Computed values

Task: estimate the PET-OMat-S (machine-learned potential) result for ZnAlAsSe (R3m).
Answer: compression modulus 60 GPa

Q: What does DFT (r2SCAN) give for Fe$_3$Pt$_2$Ni (C2/m) (at 6 GPa)?
A: The computed band gap E$_g$ is 0.00 eV.

Q: What does HSE06+D3(BJ) give for 1T-titanium ditelluride (-3% biaxial strain in the (11-20) plane)?
A: The atomic volume is 23.3 A^3/atom.
As measured, unstrained TiTe2 (P-3m1) has a volume of 26.76 Å³/atom (diffraction).

Q: What does rMGGAC give for Ca2MnI6 (P-31m) (at 0.5 GPa)?
A: The total magnetic moment per atom is 0.56 μB/atom.

Q: What does BEEF-vdW give for C$_{10}$H$_{12}$Br$_2$CuN$_4$O$_2$ (P$\bar{1}$) (at 4 GPa)?
A: The total magnetic moment per atom is 0.03 μB/atom.

Task: estimate the RPA@r²SCAN result for NaTlMnH$_6$ (F$\bar{4}$3m) (remark: not the ground state; doubtful: it includes the strain energy of another functional's geometry).
Answer: ΔH$_f$ 0.15 eV/atom

Q: What does DFT (r2SCAN) give for BaTl2Se2O8 (R-3m) (+5.4% shear strain between [0001] and [11-20])?
A: The elastic strain energy is 2.198 meV per atom and the shearing stress is 0.751 GPa.

Task: estimate the HSEsol result for Ga$_5$H$_9$ (I4mm) (at 2 GPa).
Answer: computed min. direct gap 2.937 eV and median optical transition energy E$_{med}$ 5.753 eV

Q: What does TASK give for LiCrSe$_2$ (P$\bar{3}$m1)?
A: The largest local magnetic moment (spin contribution) is 3.121 μ_B.

Task: estimate the DFT (r2SCAN) result for K$_5$RbAs$_2$ (#156).
Answer: lowest q = 0 optical phonon frequency ν$_{opt}$ (minus sign if imaginary) 45.98 cm-1

Task: estimate the SevenNet-0 (machine-learned potential) result for Pt$_{12}$Ni$_2$Ru (I4/m).
Answer: atomic volume 15.0 A^3/atom

Q: What does DFT (PBEsol) give for RbK4CuSb2 (R-3m)?
A: The computed min. direct gap is 1.103 eV.

Task: estimate the MS2 result for Sn$_2$SeTe (Cm).
Answer: computed min. direct gap 0.722 eV

Q: What does DFT (PBEsol) give for austenite (iron)?
A: The density of electronic states g(E) within roughly 0.2 eV on either side of the Fermi level is 1.617 states/eV per atom, the avg. Fermi velocity v$_F$ is 3.784 10⁵ m/s, the spin polarization near E$_F$ is -8.12 % and the largest local magnetic moment (spin contribution) is 0.392 μ_B.
As measured, it has an ordered moment of 0.7 μB (fcc, for Fe, metastable fcc phase).

Task: estimate the DFT (PBEsol) result for La$_2$TiAlSe$_6$ (Fm$\bar{3}$m).
Answer: atomic volume 23.2 A^3/atom

Task: estimate the MACE-MPA-0 (machine-learned potential) result for CsSnI2Br (Pmmm) (started as Pmmm).
Answer: atomic volume 45.6 A^3/atom

Q: What does GW (G₀W₀@r²SCAN) give for C$_{14}$H$_4$Se$_{12}$ (P$\bar{1}$)?
A: The computed min. direct gap is 2.365 eV.

Q: What does vdW-DF give for C$_8$H$_{18}$N$_2$O$_4$ (C2/m) (at 2 GPa)?
A: The atomic volume is 7.9 A^3/atom.
Experimentally, C8H18N2O4 (C2/m) at ambient pressure has a volume of 8.38 Å³/atom (298 K, diffraction).

Task: estimate the DFT (LDA) result for KZnSbBr$_2$Cl$_4$ (C2).
Answer: effective mass of electrons 1.04 mₑ

Q: What does PET-OMAD-S (machine-learned potential) give for Nb7C2N5 (Immm) (-1% biaxial strain in the (010) plane)?
A: The atomic volume is 10.5 A^3/atom.

Q: What does hybrid DFT (HSE06) give for Mg$_2$Pb$_3$Se$_3$S$_2$ (Imm2) (+1.5% uniaxial strain along [100])?
A: The longest Pb bond length in the first coordination shell is 3.212 Å and the mean transverse strain ε$_{trans}$ is -0.417 %.

Q: What does DFT (PBEsol) give for Ti$_3$NbMn$_4$ (C2/m)?
A: The ΔH$_f$ is -0.27 eV/atom.

Q: What does DFT (r2SCAN) give for Hf$_4$CoP (P4/mcc) (-1.5% uniaxial strain along [001])?
A: The density of electronic states g(E) within roughly 0.4 eV on either side of the Fermi level is 0.857 states/eV per atom and the σ (uniaxial, tension positive) is -2.974 GPa.

Q: What does hybrid DFT (HSE06) give for ZnTa2O6 (P42/mnm) (+0.5% biaxial strain in the (100) plane)?
A: The photon energy at which the absorption coefficient reaches 10 μm⁻¹ is 4.944 eV, the R(589 nm) is 14.31 %, the n at 589 nm is 2.217, the k (589 nm) is 0.000, the n at 193 nm is 2.573 and the k (193 nm) is 1.399.